## PrMg8Zn4(100) slab (I4/mmm)
r2SCAN results
remark: on the PrMg4 side of (100), next to Mg and Pr
DFT-r2SCAN energy of side-by-side H2 dissociation products: -1.14 eV

## Li2In2GeSe6 (Cc)
r²SCAN+rVV10 results
V/N: 26 Å^3/atom
lab value: volume = 25.68 Å³/atom (296 K, diffraction)

## MgMo3S4 (P-1)
r²SCAN+rVV10 results
shear modulus: 52 GPa
Young's modulus (Y): 133 GPa

## Pt4Cu3Si(001) slab (I4/mmm)
RPA, on RPBE's structures results
RPA adsorption energy of CO: -0.90 eV

## Mg3MoN4 (Pmn21)
HSE06 results
total magnetic moment per atom: 0.0 μ_B/atom

## Mg6TiO8 (Fm-3m)
r2SCAN results
total magnetic moment per atom: 0.0 μ_B/atom

## ZrSeCl (Pmmn)
r²SCAN+rVV10 results
total magnetic moment per atom: 0.0 μ_B/atom

## ThTi2O6 (C2/c)
HSE06 results
computed min. direct gap: 5.12 eV
computed SOC-corrected band gap: 4.93 eV
calculated density: 6.48 g/cm^3
energy relative to competing phases: 10 meV per atom
lab value: density = 6.462 g/cm³ (α, single crystal, from lattice constants, X-ray)

## Fe3Co4Al(112) slab (P4/mmm)
RPBE results
E_surf: 2.1 J m-2

## Ga2TeS5 (P1)
r²SCAN+rVV10 results
calculated density: 3.48 g/cm^3
energy relative to competing phases: 73 meV per atom
energy of cohesion: 3.43 eV/atom

## SrPtSn (Pnma)
r2SCAN results
shear modulus: 31 GPa
Young's modulus (Y): 82 GPa

## wurtzite-derived BeSiN2
r2SCAN results
computed min. direct gap: 5.97 eV

## Bi2TeS5 (Cmcm), neutral S vacancy, S-rich
r²SCAN+rVV10 results
E_f: 0.5 eV

## LiPt2Te3(0001) slab (P-3m1)
r²SCAN+rVV10 results
ionization energy: 4.7 eV

## Li3Mg5GeSb3 (R3m), V_{Mg}^{×} center, magnesium-rich environment
r2SCAN results
E_f: 1.9 eV

## Sr6Cd2O (P21/c)
r²SCAN+rVV10 results
V/N: 34 Å^3/atom

## RbC4N5 (P21/c)
r2SCAN results
energy of the self-trapped hole level above the valence band maximum: 1.53 eV
self-trapped hole (STH) binding energy: 0.572 eV

## Sr4CaMg4Co3(PO4)8 (P1)
r²SCAN+U results
remark: the magnetic order is undecided
total magnetic moment per atom: 0.1 μ_B/atom

## V2SiO5 (I41/amd)
r²SCANh results
computed min. direct gap: 2.25 eV
calculated density: 3.92 g/cm^3
energy relative to competing phases: -14 meV per atom

## Ga2IrO6 (Pnnm)
r2SCAN results
calculated density: 7.36 g/cm^3
energy relative to competing phases: 118 meV per atom
energy of cohesion: 4.68 eV/atom
D(EF): 0.37 per eV per atom

## Ti2C (P42/mnm)
r2SCAN results
formation energy: -0.7 eV/atom

## CsHg(NO3)Cl2 (P63/mmc)
HSE06 results
computed min. direct gap: 5.01 eV
lab value: band gap = 3.1 eV

## InAlN2 (Pna21), Cd_{In} center
the study of a defect (r²SCAN, against HSE06's band edges, with one trapped carrier's self-interaction removed) results
defect formation energy at mid-gap under the most favorable growth conditions: 2.15 eV
defect formation energy at mid-gap on the lowest-energy site under the most favorable growth conditions: 2.15 eV

## Th3Si2S(010) slab (Immm)
r2SCAN results
work function Φ: 3.2 eV